Simulation summary

ZrZnGe [P4/nmm, No. 129], spin-restricted | r2SCAN meta-GGA | mean atomic volume 17.2 Å³/atom
LuVF₆ [Imma, No. 74] | r2SCAN+U | mean atomic volume 20.6 Å³/atom
CrVCl4 [C2/c] | r2SCAN+U | mean atomic volume 23.2 Å³/atom
BaMn₂H₆ [P6/mmm, No. 191] | r2SCAN meta-GGA | mean atomic volume 11.4 Å³/atom
CsNa₂TaSe₄ [I-42m, No. 121] | r2SCAN+rVV10 | mean atomic volume 32.4 Å³/atom
GeSi₃O₈ [P-4, No. 81] | DFT (PBE) | mean atomic volume 15.7 Å³/atom
Ca₂Ir₃Be [R-3m, No. 166] | r2SCAN meta-GGA | mean atomic volume 16.7 Å³/atom
TlTeO₃F₃ [R3, No. 146] | r2SCAN+rVV10 | mean atomic volume 13.8 Å³/atom
La₂GeAs [I4₁/amd, No. 141] | r2SCAN meta-GGA | mean atomic volume 30.2 Å³/atom
SrLa₂O₄ [R-3m, No. 166] | r2SCAN meta-GGA | mean atomic volume 16.9 Å³/atom
SrLaNiO₄ [Cmmm, No. 65] | r2SCAN+U | mean atomic volume 13.0 Å³/atom
FeRhPtCu [P4mm, No. 99] | r2SCAN meta-GGA | mean atomic volume 13.4 Å³/atom
Cs₃AgSn₄ [Pmmn, No. 59] | DFT (PBE) | mean atomic volume 45.5 Å³/atom
CsLaCdTe3 [Cmcm] | r2SCAN+rVV10 | mean atomic volume 39.3 Å³/atom; vs experimental value: volume 39.28 Å³/atom (293 K, diffraction)
NaYb4O4F [I4/m] | r2SCAN meta-GGA | mean atomic volume 13.8 Å³/atom
Sr₄VO₅ [R-3m, No. 166] | r2SCAN+U+rVV10 | mean atomic volume 15.3 Å³/atom